DFT (PBEsol) predicts that ScIn2AlO6 (R3, #146) (+3% uniaxial strain along [1-100]) has a volume of 11.4 Å³ per atom.
DFT (PBE) predicts that Sn2BiNbO6 (P4/mmm, #123) has a volume of 15.4 Å³ per atom.
r2SCAN meta-GGA predicts that LuGe2 (Cmmm, #65) has a volume of 20.0 Å³ per atom.
DFT-LDA gives SnHgS2 (P-4m2, #115) a volume of 28.3 Å³ per atom.
PBE+D3(BJ) gives ordered Hf0.5Zr0.5SSe (P3m1, #156) a volume of 23.0 Å³ per atom.
r2SCAN meta-GGA gives Ti2PtPdSi4 (Pm) (+1% uniaxial strain along [010]) a volume of 14.8 Å³ per atom.
Experiment gives unstrained HgTe (F-43m) a volume of 33.50 Å³/atom (diffraction). MACE-MPA-0+D3(BJ) (machine-learned potential) gives HgTe (F-43m, #216) (+0.8% uniaxial strain along [001]) a volume of 35.5 Å³ per atom.
In experiments on VNi3 (I4/mmm), the volume is 11.31 Å³/atom (diffraction). DFT (PBEsol) gives D022 VNi3 (I4/mmm) a volume of 10.8 Å³ per atom.
When unstrained VO2 (P21/c) is measured, the volume is 9.84 Å³/atom (diffraction). PET-OMat-S (machine-learned potential) predicts that VO2 (Pmc21) (+3% biaxial strain in the (001) plane) (remark: not the ground state) has a volume of 11.5 Å³ per atom.
Experimentally, CdSe (P63mc) has a volume of 28.05 Å³/atom (diffraction). PBE+D3(BJ) predicts that cadmoselite (CdSe) has a volume of 28.7 Å³ per atom.
WC gives Ni7Si4 (P-6m2) a volume of 11.3 Å³ per atom.
PET-MAD-S 1.6 (machine-learned potential) predicts that Na8InHg3Pb4 (P-6m2, #187) (+1.5% biaxial strain in the (0001) plane) has a volume of 29.8 Å³ per atom.